DFT results

Crystal, Space group, System, Functional, Volume [Å³ per atom], lab value
tetragonal MgZrN₂, #141, -3% (001) biaxial strain, MS-PBEl, 11.2, -
tetragonal NaZnAs, #129, -, DFT-PBEsol, 19.9, -
delafossite YCuO₂, #166, -, vdW-DF3-opt1, 15.1, -
monoclinic K₃PSe₃S, #8, -, DFT-PBEsol, 30.0, -
AlB2-type LuB₂, #191, -, DFT-PBEsol, 10.9, volume = 11.26 Å³/atom (diffraction)
Ta2CoAl3, R-3m, -, r2SCAN+SOC, 14.5, -
NbMo3, P4/mmm, -, DFT (LDA), 15.4, -
hexagonal PdCu₃, #194, -, DFT (LDA), 11.8, PdCu3 (P4/mmm): volume = 12.50 Å³/atom (diffraction)
monoclinic HfZrNiS₄, #8, -, hybrid DFT (HSE06), 19.2, -
chalcopyrite MgSiP₂, -, -, PET-OMat-S (machine-learned potential), 21.2, volume = 20.65 Å³/atom (diffraction)
rock-salt InAs, -, -1% (001) biaxial strain, r2SCAN+SOC, 22.6, unstrained InAs (F-43m): volume = 27.79 Å³/atom (diffraction)
thorianite (ThO₂), -, uniaxial strain ε = -2.25% along [111], MS0, 14.4, unstrained ThO2 (Fm-3m): volume = 14.57 Å³/atom (diffraction)
rhombohedral Pb₃Si₅, #160, -, hybrid DFT (HSE06), 26.9, -
tetragonal ordered MgHf₀.₅Zr₁.₅In₃, #107, -, r2SCAN+D3(BJ)-ATM, 21.7, -
4H-ZnS, -, uniaxial strain ε = -2.4% along [112̄0], DFT-PBEsol, 19.0, "unstrained ZnS (4-layer polytype, P63mc): volume = 19.81 Å³/atom (diffraction)"
monoclinic Al₂Ga₂GeO₈, #12, -, DFT-PBEsol, 10.6, -
monoclinic V₃GaO₈, #8, -, DFT (r2SCAN), 11.2, -
trigonal Pt₃SSe₅, #156, -, optPBE-vdW, 22.0, -
RbK2H2F, I4/mmm, +0.75% biaxial strain in the (001) plane, DFT (r2SCAN), 22.7, -
Rh2ZnGe, P4/mmm, -, DFT (r2SCAN), 13.6, -
cubic Na₃As, #221, -, hybrid DFT (HSE06), 44.3, Na3As (P63/mmc): volume = 25.17 Å³/atom (diffraction)
tetragonal LiBSnO₄, #82, -, optPBE-vdW, 11.5, -
monoclinic Na₂ZnSnSeS₃, #8, -, PET-OMat-S (machine-learned potential), 26.5, -
Cu3RhAl4, Cmmm, -, PET-OMat-S (machine-learned potential), 13.3, -
trigonal ordered Cs₀.₅Rb₀.₅ZnP, #164, -, DFT (r2SCAN), 27.3, -
TiW3CN3, P-6m2, -, PET-OMAD-S (machine-learned potential), 9.9, -
cubic RbLiHgTe, #216, -, DFT-PBEsol, 30.4, -
cubic NbO, #221, uniaxial strain ε = -1% along [111], DFT (LDA), 12.0, unstrained NbO (Pm-3m): volume = 12.44 Å³/atom (diffraction)
SrCaPt3Zn, R3m, at 15 GPa, AM05, 16.9, -
rhombohedral BeCdZn₂S₄, #160, -1.5% (0001) biaxial strain, MACE-MPA-0 (machine-learned potential), 19.7, -
trigonal HfMoTiN₃, #164, -, r2SCAN+D3(BJ), 10.3, -
orthorhombic ordered Cd₀.₂Zn₀.₈Se₀.₆Te₀.₄, #44, -, PET-OMat-S (machine-learned potential), 27.1, -